First-principles data

* GaAlS3 (R-3): SevenNet-l3i5 (machine-learned potential) volume 18.1 Å³ per atom
* 2H-AgGaO2 (P63/mmc): PET-OMat-S (machine-learned potential) volume 12.5 Å³ per atom; vs measured: AgGaO2 (Pna21): volume = 13.59 Å³/atom (293 K, diffraction)
* B2 RhAl, at 15 GPa: PBEsol volume 12.5 Å³ per atom
* monoclinic Rb₂GeS₃ (C2/m, no. 12), +3% biaxial strain in the (001) plane: PET-OMat-S (machine-learned potential) volume 33.8 Å³ per atom; vs measured: unstrained Rb2GeS3 (C2/m): volume = 30.40 Å³/atom (296 K, diffraction)
* tetragonal Sr₂Mn₂O₅ (P4/mmm, no. 123), started as Cmmm: PBEsol (remark: not the ground state) volume 12.2 Å³ per atom; vs measured: Sr2Mn2O5 (Pbam): volume = 12.58 Å³/atom (diffraction)
* cubic MgO (Fm3̄m, no. 225), +0.8% biaxial strain in the (001) plane: PBEsol volume 9.4 Å³ per atom; vs measured: unstrained MgO (Fm-3m): volume = 9.35 Å³/atom (300 K, diffraction)
* trigonal Si₂CGe (P3m1, no. 156), +1% biaxial strain in the (10-10) plane: PET-OMAD-S (machine-learned potential) volume 15.2 Å³ per atom
* hexagonal CoPdGe (P6̄2m, no. 189): PBE volume 13.8 Å³ per atom
* cubic Au₃Sn (Fm3̄m, no. 225): PET-OMat-S (machine-learned potential) volume 19.8 Å³ per atom
* cubic PdIn (Pm3̄m, no. 221), at 7.5 GPa: PET-MAD-S 1.6 (machine-learned potential) volume 16.6 Å³ per atom
* monoclinic Sn₂GeC (Pm, no. 6): LDA volume 20.3 Å³ per atom
* orthorhombic ordered Sn₀.₅Si₀.₅O₂ (Cmmm, no. 65), +1% uniaxial strain along [001]: PBEsol volume 10.0 Å³ per atom
* orthorhombic Sr₂OBr₂ (Cmmm, no. 65): SevenNet-0+D3(BJ) (machine-learned potential) volume 26.4 Å³ per atom
* orthorhombic Ta₂O₅ (Cmmm, no. 65): PET-OMAD-S (machine-learned potential) volume 13.8 Å³ per atom; vs measured: Ta2O5 (Pmmm): volume = 12.73 Å³/atom (diffraction)
* PbSnP2 (R3m), +3% biaxial strain in the (0001) plane: PBE+D3(BJ) volume 31.9 Å³ per atom
* trigonal ordered HgS₀.₅Se₀.₅ (P3m1, no. 156), +3% biaxial strain in the (0001) plane: PBE volume 29.7 Å³ per atom
* tetragonal GeBi₂S₂Te₂ (I4̄m2, no. 119): PET-OMAD-S (machine-learned potential) volume 27.1 Å³ per atom
* orthorhombic AgInBi₂ (Immm, no. 71): AM05 volume 27.5 Å³ per atom
* hexagonal TiWNS (P6̄m2, no. 187): PET-OMat-S (machine-learned potential) volume 12.6 Å³ per atom
* rhombohedral ReSSe (R3m, no. 160): PBE+D3(BJ) volume 18.0 Å³ per atom
* tetragonal Pb₂AlSbO₆ (P4/mmm, no. 123): PBE volume 12.9 Å³ per atom
* CaCH2O3Cl (C2/m): PBEsol volume 11.6 Å³ per atom; vs measured: volume = 11.88 Å³/atom (diffraction)
* monoclinic TiSiO₄ (P2, no. 3), -0.5% biaxial strain in the (001) plane: MACE-MPA-0+D3(BJ) (machine-learned potential) volume 14.9 Å³ per atom
* monoclinic Ti₄AlSi₃ (Pm, no. 6): PBEsol volume 15.0 Å³ per atom
* tetragonal Pb₃SnSe₄ (P4/mmm, no. 123), +0.8% uniaxial strain along [110]: PET-OMat-S (machine-learned potential) volume 29.7 Å³ per atom
* trigonal NiAl₂ (P3̄m1, no. 164), +0.5% biaxial strain in the (0001) plane: MEAM (force field) volume 14.1 Å³ per atom
* orthorhombic Fe₂HfSi₂ (Pbcm, no. 57): MACE-MPA-0 (machine-learned potential) volume 12.8 Å³ per atom
* trigonal Mg₃Bi₂: LDA volume 27.1 Å³ per atom
* monoclinic Al₂B₃N₅ (Cm, no. 8), -1.5% biaxial strain in the (001) plane: PBE volume 8.7 Å³ per atom
* WRe3O12 (Pmm2): rVV10 volume 12.6 Å³ per atom
* trigonal HfSTe (P3̄m1, no. 164): PBE+D3(BJ) volume 25.1 Å³ per atom
* TaMo3Te8 (P-6m2): LDA volume 24.7 Å³ per atom